r²SCAN gives Ca7Co8N8 (P-4m2) a maximum local magnetic moment of 1.55 Bohr magnetons, a μ_0M_s of 0.00 T, a magnitude of the spin polarisation P at the Fermi energy of 0.00 % and an energy change from FM to the most stable non-FM ordering of -262 meV per magnetic atom.
r2SCAN+U predicts that Fe4O5 (Cmcm) has a maximum local magnetic moment of 3.89 Bohr magnetons, a μ_0M_s of 0.00 T and an energy change from FM to the most stable non-FM ordering of -93 meV per magnetic atom.
r2SCAN+U gives Ca8PbCu7F32 (P1) (remark: the magnetic order is undecided) a maximum local magnetic moment of 0.80 Bohr magnetons, a μ_0M_s of 0.06 T and an energy change from FM to the most stable non-FM ordering of 0.0 meV per magnetic atom.
r²SCAN predicts that Sr7CuIr16O48 (P31m) has a maximum local magnetic moment of 0.73 Bohr magnetons, a μ_0M_s of 0.08 T and an energy change from FM to the most stable non-FM ordering of -33 meV per magnetic atom.
r2SCAN+U+rVV10 gives Co4Mn9O26 (C2/c) a maximum local magnetic moment of 2.68 Bohr magnetons, a μ_0M_s of 0.75 T and an energy change from FM to the most stable non-FM ordering of -2 meV per magnetic atom.
r2SCAN+U predicts that terbium chromite (Pnma) (remark: 4f moments left out) has a maximum local magnetic moment of 2.37 Bohr magnetons, a μ_0M_s of 0.00 T and an energy change from FM to the most stable non-FM ordering of -28 meV per magnetic atom. Measurements on TbCrO3 (Pnma) find an ordered moment of 8.38 μB (for Tb, neutron diffraction).
r²SCAN predicts that trimanganese silicide (P4_2/n) has a maximum local magnetic moment of 3.54 Bohr magnetons, a μ_0M_s of 0.00 T, a magnitude of the spin polarisation P at the Fermi energy of 0.00 % and an energy change from FM to the most stable non-FM ordering of -65.6 meV per magnetic atom. As measured, Mn3Si (DO3, Fm-3m) has an ordered moment of 1.7 μB (for Mn, B site, neutron diffraction).
r²SCAN predicts that Zr3V2Sn3N (P6_3/mcm) has a maximum local magnetic moment of 1.98 Bohr magnetons, a μ_0M_s of 0.00 T, a magnitude of the spin polarisation P at the Fermi energy of 0.00 % and an energy change from FM to the most stable non-FM ordering of -195 meV per magnetic atom.